DFT results

HSE06+D3 gives AsOF in Cc (at 4 GPa) a volume of 14.2 Å³ per atom.
MS1 predicts that CaAt2 in P-3m1 (+3% biaxial strain in the (0001) plane, other dimensions held) has a computed band gap of 3.47 eV.
SOGGA11 predicts that CoWAs2 in P63/mmc has a formation energy of -0.29 eV per atom.
mBJ predicts that H₄MnO₂Cl₂ in C2/m, #12 (remark: not the ground state; doubtful) has a hole mass (harmonic mean over directions) of 2.610 m_e.
HSE06+D3 predicts that CH3GeNO in Pnma has a lattice constant a of 7.959 Å, a lattice constant b of 6.775 Å, a lattice constant c of 6.937 Å, a density of 2.090 g/cm³, a mean distance to the nearest neighbour of 1.373 Å and a shortest distance from Ge to its first shell of neighbours of 1.513 Å. Measurements on it find a = 8.01, b = 6.67, c = 6.97 Å (single crystal, 178 K, single-crystal X-ray diffraction, on the paper's own axes).
r2SCAN+D4 gives C₄H₁₀N₂S₄ in P2₁/c, #14 an electron effective mass of 1.33 electron masses.
PET-OMat-S (machine-learned potential) gives stannite-type Cu₂HgSnS₄ ((001) in-plane biaxial strain of -2%) a volume of 21.5 Å³ per atom.
DFT-PBEsol gives FeSiAl in I4mm, #107 a density of 5.116 g/cm³, a mean distance to the nearest neighbour of 2.432 Å, a lattice constant a of 3.039 Å, a lattice constant c of 7.795 Å and a mean distance from the Si site to its 10 nearest neighbours of 2.526 Å.